Task: estimate the PBEsol result for Sn2HfGeN4 in Cm.
Answer: average volume per atom 15.2 Å3/atom

Q: What does PBE give for Al1 Ge1 Sm1 in #109?
A: The crystal density is 6.018 g/cm^3, the average nearest-neighbor distance is 2.740 Å, the a-axis length is 4.304 Å, the c is 14.90 Å and the mean bond length between the Sm site and its 12 nearest neighbours is 3.286 Å.
In experiments on Al1 Ge1 Sm1 (I41md), a = 4.193, c = 14.573 Å (LaPtSi-type tetragonal, 300 K, powder XRD).

Task: estimate the PBE result for As1 I1 Na4 in #139.
Answer: a-axis length 6.901 Å, c 8.130 Å, crystal density 2.520 g/cm^3 and average nearest-neighbor distance 3.176 Å

Q: What does MACE-MPA-0+D3(BJ) (machine-learned potential) give for Hf1 La1 N1 O2 in #51 (under 12 GPa)?
A: The average volume per atom is 13.1 Å3/atom.

Q: What does PBE give for ordered Si0.5Sn0.5 in #8 (-0.75% strain applied along the [010] axis)?
A: The average volume per atom is 27.4 Å3/atom.

Task: estimate the PET-MAD-S 1.6 (machine-learned potential) result for C2 N4 Nb3 Zr3 in #99 ((001) plane strained biaxially by +3%).
Answer: average volume per atom 12.3 Å3/atom

Q: What does rSCAN give for rock-salt lanthanum monosulphide in #225 (under 1.5 GPa)?
A: The electronic density of states near the Fermi level (within about 0.2 eV) is 0.456 states/eV per atom and the mean carrier speed at the Fermi energy is 8.735 10⁵ m/s.

Q: What does PBE give for In2ScAlO6 in P4/mmm?
A: The average volume per atom is 11.9 Å3/atom.

Task: estimate the rev-vdW-DF2 result for C1 Ge1 Pb1 Te1 in #160.
Answer: crystal density 8.037 g/cm^3, average nearest-neighbor distance 2.301 Å, a-axis length 3.309 Å, c 27.42 Å and average Te-site bond length (first coordination sphere) 2.767 Å

Q: What does PBE give for N3 Nb1 Ta2 in #187 (+0.8% strain applied along the [1-100] axis)?
A: The calculated electronic band gap is 0.00 eV.

Q: What does PBE give for Al8 Co4 Ni1 Pt2 Ti1 in #44 ((001) plane strained biaxially by +2%)?
A: The first-shell Ni bond distance (max.) is 2.829 Å and the strain along the (001) plane normal is -1.857 %.

Q: What does PBEsol give for CdZn3Te4 in Cm (-2.25% biaxial strain in the (001) plane)?
A: The average volume per atom is 28.7 Å3/atom.

Q: What does PW91 give for Cs1 F6 K1 Pt1 in #216 (+2% strain applied along the [111] axis)?
A: The calculated minimum vertical band gap is 2.761 eV.

Q: What does PBE give for MoAl2 in I41/amd (-1% biaxial strain in the (001) plane)?
A: The strain along the (001) plane normal is 1.375 %.

Q: What does PBE+D3(BJ) give for S1 Se7 Sn1 W3 in #156 ((0001) plane strained biaxially by -2.4%, remaining dimensions unchanged)?
A: The electronic density of states near the Fermi level (within about 0.4 eV) is 0.185 states/eV per atom, the E_strain is 16.26 meV atom⁻¹ and the average in-plane stress (tensile positive) is -5.312 GPa.

Task: estimate the PBE result for double perovskite Ba2CaMoO6 ((001) plane strained biaxially by -1.5%).
Answer: E_strain 5.794 meV atom⁻¹ and average in-plane stress (tensile positive) -3.963 GPa

Q: What does rigid-ion Morse (force field) give for Mg2 O3 Zn1 in #164 ((0001) plane strained biaxially by -2%)?
A: The minimum optical phonon frequency ω_min at the Γ point (imaginary modes negative) is 167.1 1/cm.

Task: estimate the SevenNet-l3i5 (machine-learned potential) result for Ga2 In2 N3 Sb1 in #1.
Answer: minimum optical phonon frequency ω_min at the Γ point (imaginary modes negative) 37.72 1/cm

Q: What does PBEsol give for Cd1 Hg1 Se3 Sn1 in #156 (remark: doubtful: the gap is so narrow that the bands may be inverted)?
A: The average electron effective mass is 0.15 m0.

Q: What does r2SCAN give for L10 TiGa ((001) plane strained biaxially by -2.4%)?
A: The calculated electronic band gap is 0.00 eV.

Task: estimate the PBE+U result for Cu2FeF6 in P42/mnm.
Answer: enthalpy of formation -2.08 eV per atom

Q: What does PBEsol give for ordered Ta0.25Nb0.75O2 in #12?
A: The shortest bond length from O to its first coordination sphere is 2.000 Å and the first-shell O bond distance (max.) is 2.069 Å.

Q: What does PET-OMat-S (machine-learned potential) give for Ir3 O4 in #227?
A: The average volume per atom is 12.3 Å3/atom.

Q: What does PBEsol give for Mo1 N1 Sb1 in #129?
A: The crystal density is 7.719 g/cm^3, the average nearest-neighbor distance is 2.112 Å, the a-axis length is 3.407 Å, the c is 8.589 Å and the mean bond length between the Sb site and its 5 nearest neighbours is 2.547 Å.

Q: What does PBEsol give for CsRbPb2Cl6 in P4/mmm?
A: The hole conductivity effective mass (directional harmonic mean) is 0.179 m0.

Q: What does PBE give for Cu1 H2 Na1 O2 in #5?
A: The calculated minimum vertical band gap is 2.176 eV.

Task: estimate the LDA result for zirconium orthogermanate in #119.
Answer: minimum optical phonon frequency ω_min at the Γ point (imaginary modes negative) 159.2 1/cm

Task: estimate the r2SCAN+rVV10+SOC result for B1 C3 Ti6 in #38.
Answer: enthalpy of formation -0.63 eV per atom

Q: What does PBEsol give for Bi1 Ge1 Sb1 Te4 in #119?
A: The crystal density is 6.829 g/cm^3, the average nearest-neighbor distance is 2.984 Å, the a-axis length is 6.076 Å, the c is 12.04 Å and the mean bond length between the Bi site and its 6 nearest neighbours is 3.061 Å.

Q: What does PBE+U give for ilmenite-type MnNiO3 in #148 ((11-20) plane strained biaxially by -2.4%, remaining dimensions unchanged) (remark: doubtful)?
A: The average electron effective mass is 2.76 m0.

Q: What does rev-vdW-DF2 give for Nb1 S2 Se2 Sn1 in #156 ((0001) plane strained biaxially by +0.8%)?
A: The average volume per atom is 23.0 Å3/atom.

Q: What does SevenNet-l3i5+D3(BJ) (machine-learned potential) give for HfSiO4 in R-3m?
A: The enthalpy of formation is -2.87 eV per atom.
As measured, HfSiO4 (I41/amd) has a formation enthalpy of -2050 kJ/mol (powder, 298 K, drop solution calorimetry).